{"formula": "FeCu3", "sg": "P4/mmm", "xc": "EAM (force field)", "atomic volume [Å3/atom]": 11.9}
{"formula": "SnGeSSe", "sg": "R3m", "case": "neutral Se vacancy, 28-atom cell, from the pure elements", "xc": "DFT-PBEsol", "remark": "doubtful", "defect formation enthalpy ΔH_f [eV]": 2.16}
{"formula": "Cd2Sn2AsP3", "sg": "C2", "xc": "PET-OMat-S (machine-learned potential)", "formation enthalpy [eV/atom]": -0.11}
{"formula": "3R-gallium selenide", "case": "nanosheet, 2L", "lab value": "GaSe (R3m): band gap 3.0 eV (film, doped, 2 layers, 77 K, Scanning tunnelling spectroscopy)", "xc": "r2SCAN+D3(BJ)", "calculated band-gap energy [eV]": 1.99}
{"formula": "Cu3TaSe2S2", "sg": "Cmm2", "xc": "DFT-PBEsol", "maximum phonon frequency at Γ (simulation cell) [cm^-1]": 406.7, "energy relative to the composition-weighted average of Cu3TaS4 and Cu3TaSe4 in their P-43m forms [meV atom⁻¹]": -3.710}
{"formula": "Ta2O5", "sg": "Pmmn", "case": "(010) surface, 13.0 Å film", "xc": "HSE06@PBE", "VBM depth below vacuum [eV]": 6.82}
{"formula": "SnGe", "sg": "P-3m1", "xc": "PET-MAD-S 1.6 (machine-learned potential)", "atomic volume [Å3/atom]": 29.5}
{"formula": "L11 PtCu", "sg": "R-3m", "xc": "DFT-PBE", "atomic volume [Å3/atom]": 14.0}